Computed values

Task: estimate the r2SCAN result for TaSb3O8 (Pc).
Answer: atomic volume 13 Å3/atom

Task: estimate the r2SCAN result for UCo2Ge2 (I4/mmm).
Answer: shear modulus G 70 GPa and elastic modulus 180 GPa

Task: estimate the r2SCAN with the gap of HSE06, with independent particles result for calcium stannate (I4/mcm).
Answer: maximum principal index of refraction at λ = 450 nm 1.98

Q: What does r2SCAN+rVV10 give for Ag3VTe4 (P-43m)?
A: The atomic volume is 32 Å3/atom.

Task: estimate the r2SCAN+rVV10 result for the (010) face of osarsite (OsAsS) (P21/c).
Answer: E_surf 1.8 J/m2

Q: What does Boltzmann equation in r2SCAN+U give for Ba2FeUO6 (Fm-3m) (remark: without scattering by spins)?
A: The r2SCAN+U Boltzmann-transport phonon thermal conductivity anisotropy factor (highest/lowest direction) at T = 300 K is 1.00, the lattice thermal conductivity along the least conductive direction at 300 K (BTE, r2SCAN+U) is 5.16 W/m·K and the r2SCAN+U direction-averaged lattice thermal conductivity κL at 300 K is 5.16 W/m·K.

Q: What does r2SCAN+rVV10 give for CuMg2GaS4 (Pmn21)?
A: The atomic volume is 20 Å3/atom.

Task: estimate the r2SCAN result for MgTeO4 (P2/c).
Answer: crystallographic density Dx 5.46 g/cm³, formation energy with respect to competing phases -54 meV atom⁻¹ and cohesive energy per atom 4.34 eV per atom

Q: What does derived from AMSET without the carriers' screening of phonons (r2SCAN's bands fitted to HSE06's, with spin-orbit coupling), and from the phonons' Boltzmann equation (r2SCAN) give for BiZn2VO6 (P-1)?
A: The figure of merit zT at 600 K and optimal electron doping, with κl scaled from its 300 K value is 0.101.

Task: estimate the r2SCAN result for the ScRu4Ga3(010) surface (Pmmm).
Answer: E_surf 2.0 J/m2

Q: What does a constant relaxation time in r2SCAN with spin-orbit coupling give for FeSi2 (Cmce) (temperature: 600, doping: 19)?
A: The Seebeck coefficient at 600 K and an electron concentration of 10¹⁹ cm⁻³ in the constant relaxation time approximation is -620 μV/K and the p-type Seebeck coefficient S (10¹⁹ cm⁻³, 600 K, CRTA) is 431 μV/K.

Q: What does rev-vdW-DF2 give for ZrSeS (P-3m1)?
A: The heat of formation is -1.5 eV per atom.

Q: What does PBEsol give for HoNiCu4 (P-6m2)?
A: The incompressibility is 140 GPa.

Task: estimate the r2SCAN, from the optical spectrum result for Fe5Co6Al (Immm).
Answer: Drude plasma frequency 6.05 eV

Q: What does r2SCANh give for CuBSeS (Cc)?
A: The heat of formation is -0.3 eV per atom.

Task: estimate the Meep, on r2SCAN result for ZrS5 (Cmcm).
Answer: ER of the wire-grid polarizer (WGP) at 365 nm 15.2 dB and 365 nm transmittance as a wire-grid polarizer 66 %

Q: What does r2SCAN give for pentaniobium trisilicide (I4/mcm)?
A: The incompressibility is 205 GPa.

Q: What does HSE06 give for Hg2ZnSe3 (Cc)?
A: The magnetic moment is 0.0 μ_B/atom.

Task: estimate the r2SCAN result for the L12 YbTl3(211) surface.
Answer: electron work function 3.6 eV

Task: estimate the r2SCAN result for ordered Mg0.25Zn0.75O (Cm).
Answer: max. principal κL (300 K, BTE, r2SCAN) 31.94 W/m·K

Task: estimate the r2SCAN result for GaP3O9 (Cc).
Answer: total (electronic + ionic) dielectric constant 6

Q: What does r2SCAN give for Ba2ZnN2 (I4/mmm)?
A: The crystallographic density Dx is 5.43 g/cm³, the formation energy with respect to competing phases is -55 meV atom⁻¹ and the cohesive energy per atom is 3.64 eV per atom.

Q: What does r2SCAN give for Y4RhGa3 (Pmm2) (remark: the magnetic order is undecided)?
A: The magnetic moment is 0.1 μ_B/atom.

Q: What does HSE06 give for PbB4O7 (Pmn21)?
A: The atomic volume is 9 Å3/atom.
Experiment gives it a volume of 8.58 Å³/atom (293 K, diffraction).